Calculations on yttrium bismuth vanadium oxide (YBiV₂O₈) [I-4m2] with r²SCAN+rVV10 yield a calculated smallest direct gap of 3.366 eV. Experimentally, Bi0.5Y0.5VO4 (alloy, I41/amd) has a band gap of 2.7 eV (diffuse reflectance onset).
Calculations on a sheet of ZrSeTe [P21/m] (2 layers) with HSE06+D3(BJ) yield a calculated smallest direct gap of 0.455 eV.
With HSE12s, we obtain for the (110) surface of Ra2TlTaO6 [Fm-3m] (6.0 Å film) a calculated smallest direct gap of 2.034 eV.
With HSE06, we obtain for InGa₄P₄Sb [Imm2] a calculated smallest direct gap of 0.836 eV.
With N12-SX, we obtain for the CdZn₄Se₃Te₂ (010) surface [Imm2] (film thickness 4.2 Å) a calculated smallest direct gap of 2.580 eV.
Calculations on the CaBiO₂I (100) surface [I4mm] (film thickness 9.9 Å) with HISS+SOC yield a calculated smallest direct gap of 1.192 eV.
Calculations on a sheet of BiInTe3 [P21/m] (1 layer) with HISS yield a calculated smallest direct gap of 1.488 eV.
With HSE06, we obtain for the Rb₃TaSe₂Po₂ (110) surface [Fmm2] (film thickness 17.0 Å) a calculated smallest direct gap of 2.234 eV.
With r²SCAN+D3(BJ), we obtain for a 2D sheet of N₂S₃Cl₂ [P2₁] (layer count 2) a calculated smallest direct gap of 1.710 eV.
Calculations on the (001) facet of gold indium telluride (AuInTe₂) [I-42m] (film thickness 20.7 Å) with HSEsol yield a calculated smallest direct gap of 1.994 eV.
Calculations on a 2D sheet of La₂GeI₂ [R-3m] (layer count 2) with HSE06 yield a calculated smallest direct gap of 0.791 eV.
Calculations on the Cd₂SnGeAs₄ (100) surface [I-42m] (film thickness 8.8 Å) with r²SCAN+D3(BJ)-ATM (remark: doubtful: the gap is so narrow that the bands may be crossed or inverted) yield a calculated smallest direct gap of 0.126 eV.
With LDA, we obtain for a slab cut parallel to the (001) plane of magnesium arsenide (MgAs₂) (roughly 8 Å in thickness, outermost As sites occupied by P) a calculated smallest direct gap of 1.101 eV.
Calculations on the (101) facet of calcium indium antimonide (Ca₄InSb) [P4/mmm] (film thickness 4.3 Å) with HSE06 yield a calculated smallest direct gap of 0.468 eV.
Calculations on the intermetallic Ti₂Pt₂InBi (110) surface [I-42d] (film thickness 4.4 Å) with HISS yield a calculated smallest direct gap of 0.447 eV.
Calculations on a 2D sheet of tungsten tin sulfide (W₄SnS₁₀) [Cm] (layer count 1) with HISS yield a calculated smallest direct gap of 0.282 eV.
With r2SCAN, we obtain for a slab cut parallel to the (001) plane of scandium selenide (ScSe₂) (thickness ≈ 10 Å) a calculated smallest direct gap of 1.367 eV.
With HSE06, we obtain for the ZnInAsTe (11-20) surface [R3m] (film thickness 8.6 Å) a calculated smallest direct gap of 1.764 eV.
Calculations on the Cd₂ZnSeTe₂ (100) surface [Cmc2₁] (film thickness 6.6 Å) with rMS-RPBEl yield a calculated smallest direct gap of 1.955 eV.
Calculations on the (110) surface of Hg2SeTe [I-42d] (4.5 Å film) with GW (G0W0@PBEsol) yield a calculated smallest direct gap of 2.458 eV.
Calculations on TaS₂H [R3m] with HSE06+D3 yield a calculated smallest direct gap of 3.016 eV.
Calculations on a (100) film of Cd3Zn2S5 (about 8 Å thick ({110} on the underlying cubic axes), with O for the outermost S) with sX-LDA yield a calculated smallest direct gap of 1.742 eV.
With r2SCAN, we obtain for the Mg₂GeO₄ (010) surface [Pbam] (film thickness 9.0 Å) a calculated smallest direct gap of 3.958 eV. Measurements on Mg2GeO4 (spinel, Fd-3m) find an optical gap of 5.1 eV (film, spectroscopic ellipsometry).
Calculations on the (111) surface of Rb2PdF6 [Fm-3m] (9.9 Å film) with BEEF-vdW yield a calculated smallest direct gap of 2.522 eV.
With sX-LDA, we obtain for the In₂Al₂P₃As (11-20) surface [P3m1] (film thickness 6.1 Å) a calculated smallest direct gap of 1.552 eV.
With HISS, we obtain for Li2CaBr4 [C2/m] a calculated smallest direct gap of 6.458 eV and a hole mass (harmonic mean over directions) of 1.150 m_e.
Calculations on the MgPb₂SSe₂ (100) surface [Imm2] (film thickness 4.1 Å) with HSE06 yield a calculated smallest direct gap of 2.670 eV.
With HISS+SOC, we obtain for the (110) surface of chalcopyrite GaAlAs2 [I-42d] (10.0 Å film) a calculated smallest direct gap of 2.223 eV.
With PBEsol, we obtain for the (100) surface of Pb3Sn2S3Se2 [I4mm] (8.4 Å film) a calculated smallest direct gap of 0.865 eV.
Calculations on α-LiMgN [F-43m] with HSE06 yield a calculated smallest direct gap of 3.694 eV. Experimentally, LiMgN (alloy, Fm-3m) has a band gap of 3.2 eV (photoacoustic spectroscopy).
Calculations on CsCuSe [Cmcm] with mBEEF yield a calculated smallest direct gap of 2.076 eV.
Calculations on zirconium tin selenide (ZrSn₃Se₈) [P2/m] with HISS yield a calculated smallest direct gap of 1.144 eV.